First-principles data

* BaSr₂Sn₃O₉ in P4/mmm, no. 123: PBEsol volume 13.6 Å³/atom
* SnGe₂S₃ in Cm, no. 8: PBE volume 23.6 Å³/atom
* MnTi₂O₄ in Fd3̄m, no. 227, +1.5% uniaxial strain parallel to [110]: CHGNet 0.3.0 (machine-learned potential) volume 11.6 Å³/atom
* layered perovskite Sr2RuO4 in I4/mmm: PBE volume 13.9 Å³/atom [experiment: volume = 13.75 Å³/atom (diffraction)]
* InAlS₃ in C2/m, no. 12: PBEsol volume 20.5 Å³/atom
* lonsdaleite Ge, (0001)-plane biaxial strain: -0.75%: r2SCAN volume 22.6 Å³/atom [experiment: unstrained Ge (Fd-3m): volume = 22.64 Å³/atom (298 K, diffraction)]
* PbGeMoO₆ in P312, no. 149: PET-MAD-S 1.6 (machine-learned potential) volume 13.5 Å³/atom
* SrCa₃Hg₂Sn₂ in P4̄m2, no. 115, +3% uniaxial strain parallel to [001]: PBE volume 30.2 Å³/atom
* Pb₂ZrSnO₆ in I4mm, no. 107, (001)-plane biaxial strain: +0.5%: PBE volume 14.7 Å³/atom
* In₃GaP₄ in P4̄3m, no. 215: revPBE+D3(BJ) volume 23.9 Å³/atom
* In₄PAs₂Sb in Pmm2, no. 25, (001)-plane biaxial strain: -1.2%: PBEsol volume 28.7 Å³/atom
* In₂O in Pn3̄m, no. 224: PBEsol volume 21.0 Å³/atom
* WO3 in P-421m: PET-MAD-S 1.6 (machine-learned potential) volume 13.9 Å³/atom [experiment: WO3 (P21/c): volume = 13.24 Å³/atom (diffraction)]
* Ag₃Bi₂PS₆ in P3̄m1, no. 164: PBE volume 20.9 Å³/atom
* GeSc2SeTe3 in Imm2, +0.8% uniaxial strain along [010]: PBEsol volume 26.9 Å³/atom
* rock-salt AlAs in Fm3̄m, no. 225, (001)-plane biaxial strain: -1.5%: PBEsol volume 17.7 Å³/atom [experiment: unstrained AlAs (F-43m): volume = 22.67 Å³/atom (diffraction)]
* Li₂VCrO₄ in C2/c, no. 15: PBE+U volume 9.4 Å³/atom
* Ge3Sn in P-4m2: PBE volume 26.9 Å³/atom
* zinc-blende GaBi in F4̄3m, no. 216: LDA volume 30.8 Å³/atom
* Zr₃TiO₈ in Pmm2, no. 25: rigid-ion Morse (force field) volume 11.3 Å³/atom
* Pd3Al in Pm-3m: PET-OMat-S (machine-learned potential) volume 14.9 Å³/atom
* ScTaO₄ in P4̄m2, no. 115: r2SCAN volume 10.6 Å³/atom
* Ta3Mo2CrN6 in C2/m, -1.5% biaxial strain in the (001) plane: PET-OMat-S (machine-learned potential) volume 10.0 Å³/atom
* CsPbBrCl2 in P4/mmm, +0.75% uniaxial strain along [001]: PET-MAD-S 1.6 (machine-learned potential) volume 38.5 Å³/atom
* hexagonal Ni₂In: r2SCAN volume 13.6 Å³/atom [experiment: volume = 12.97 Å³/atom (diffraction)]
* MnFeNi₆ in P4/mmm, no. 123, (001)-plane biaxial strain: -1.6%: LDA volume 10.2 Å³/atom
* Mo₂AlN₃ in P3̄m1, no. 164, at a pressure of 1.5 GPa: MACE-MPA-0 (machine-learned potential) volume 9.7 Å³/atom
* BaSrRu₂O₆ in Amm2, no. 38, (001)-plane biaxial strain: +2.4%: PBEsol volume 12.7 Å³/atom
* Te-I, (101̄0)-plane biaxial strain: +1%: PBE+D3(BJ) volume 32.3 Å³/atom [experiment: unstrained Te (P3221): volume = 33.77 Å³/atom (diffraction)]
* CrH₂ in I4/mmm, no. 139: PBEsol volume 5.7 Å³/atom
* Sc₄InN₅ in Immm, no. 71, (001)-plane biaxial strain: +3%: r2SCAN volume 12.3 Å³/atom
* AuAg₉InSn in P4mm, no. 99, +1% uniaxial strain parallel to [001]: PET-OMAD-S (machine-learned potential) volume 17.6 Å³/atom